First-principles data

Q: What does PBEsol+U give for LiAg3Cl4 (I-42m)?
A: The mean electron mass is 0.37 electron masses.

Task: estimate the GGA-PBEsol result for the (010) surface of CoNi2Te2 (Ibam) (10.4 Å film).
Answer: calculated band gap 0.00 eV

Q: What does HISS give for the (11-20) surface of RbScS2 (R-3m) (9.5 Å film) (remark: doubtful: it includes the strain energy of another functional's geometry)?
A: The surface energy is 0.59 J/m².

Q: What does r2SCAN+D3(BJ)-ATM+SOC give for the neutral H interstitial in orthorhombic TaW3N4 (#25) (32-atom cell, from the pure elements) (remark: doubtful: it includes the strain energy of another functional's geometry)?
A: The defect formation energy is 1.58 eV.

Task: estimate the r²SCAN result for the (100) surface of HfZrTa2Si2 (I4mm) (9.5 Å film).
Answer: density of states within about 0.2 eV of the Fermi level 0.787 states/eV per atom

Q: What does GGA-PBEsol give for HfTi2Ge2 (P4/mbm)?
A: The density of states within about 0.2 eV of the Fermi level is 0.762 states/eV per atom, the shear modulus (Hill average) is 92.54 GPa, the Young's modulus (Hill average) is 227.8 GPa, the elastic constant C11 is 298.3 GPa, the elastic constant C12 is 70.36 GPa and the elastic constant C13 is 85.09 GPa.

Q: What does HSE give for substitutional Cd on the Mg site in tetragonal CaMgAg5 (#119) (1 in 4)?
A: The density of states within about 0.4 eV of the Fermi level is 0.289 states/eV per atom.

Task: estimate the HSE result for Mn substituting for Ru in RuPd7 (Fm-3m) (1 in 4) (remark: doubtful: the cells may be in different spin or electronic states, so their differences needn't come from the stated change).
Answer: substitution energy -6.41 eV

Q: What does MS-PBEl give for a neutral vanadium antisite on the Zr site in cubic ZrVMn4 (#216) (24-atom cell) (remark: doubtful)?
A: The density of states within about 0.4 eV of the Fermi level is 0.993 states/eV per atom, the spin polarisation near the Fermi level is 7.88 %, the net spin moment of the cell is 21.02 μB and the largest spin moment on one atom is 2.431 μB.

Task: estimate the GGA-PBEsol result for substitutional Fe on the Ti site in tetragonal Sn2TiO4 (#135) (1 in 4) (remark: doubtful: the moment doesn't fit the electron count, so bands are partly filled on this k-mesh).
Answer: net spin moment of the cell 4.274 μB and largest spin moment on one atom 3.302 μB

Task: estimate the MS-B86bl result for tetragonal Pd4AuZn5(110) (#123) (8.1 Å film) (remark: doubtful).
Answer: density of states within about 0.2 eV of the Fermi level 0.412 states/eV per atom

Q: What does HSE give for N substituting for O (site 2 of 3) in ZrMoO5 (C2/c) (10% N)?
A: The calculated gap between filled and empty levels is 2.402 eV, the net spin moment of the cell is 1 μB and the largest spin moment on one atom is 0.774 μB.

Q: What does GGA-PBEsol give for monoclinic Rb3RhClF5 (#8)?
A: The mean electronic relative permittivity is 2.201 and the long-wavelength refractive index (mean over directions) is 1.484.

Q: What does TASK give for the (11-20) surface of TlCrVI6 (P312) (14.2 Å film)?
A: The largest spin moment on one atom is 3.864 μB.

Task: estimate the TASK result for hexagonal Ho2O3 (remark: not the ground state).
Answer: largest spin moment on one atom 3.868 μB

Task: estimate the WC result for orthorhombic NbMoPt4(110) (#47) (9.1 Å film).
Answer: density of states within about 0.2 eV of the Fermi level 0.827 states/eV per atom

Q: What does GGA-PBEsol give for Cu2CdGeS4 (I-42m)?
A: The elastic Debye temperature is 309.2 K.

Task: estimate the MACE-MPA-0+D3(BJ) (machine-learned potential) result for Cs2CeCl6 (P-3m1).
Answer: volume 33.0 Å³ per atom
In the lab, it shows a volume of 32.48 Å³/atom (diffraction).

Task: estimate the HSE result for BaAl2Te4 (P4/nbm).
Answer: calculated band gap 2.33 eV

Task: estimate the HSE result for the (100) surface of BaCu2GaS4 (I-42m) (9.5 Å film) (remark: doubtful: it includes the strain energy of another functional's geometry).
Answer: surface energy 0.32 J/m²

Q: What does HSE give for Ge substituting for Al (next to 2 As and 2 P) in Ga2AlP2As (Pmm2) (1 in 4)?
A: The calculated widest gap near the Fermi level is 1.387 eV and the calculated gap between filled and empty levels is 0.000 eV.

Task: estimate the DFT-LDA result for B substituting for Ge in orthorhombic CuGeO3 (Pmma) (1 in 8) (remark: not the ground state; doubtful).
Answer: net spin moment of the cell 0.000 μB and largest spin moment on one atom 0.000 μB

Q: What does MACE-MPA-0 (machine-learned potential) give for hcp Ru (#194)?
A: The volume is 13.9 Å³ per atom.
When Ru (P63/mmc) is measured, the volume is 13.57 Å³/atom (diffraction).

Task: estimate the PBEsol+DMFT result for rhombohedral YScRu3Ni (#160).
Answer: largest lasting moment of a d shell in the paramagnet 0.137 μB, largest instantaneous moment of a d shell 1.536 μB and mass enhancement of the quasiparticles 1.209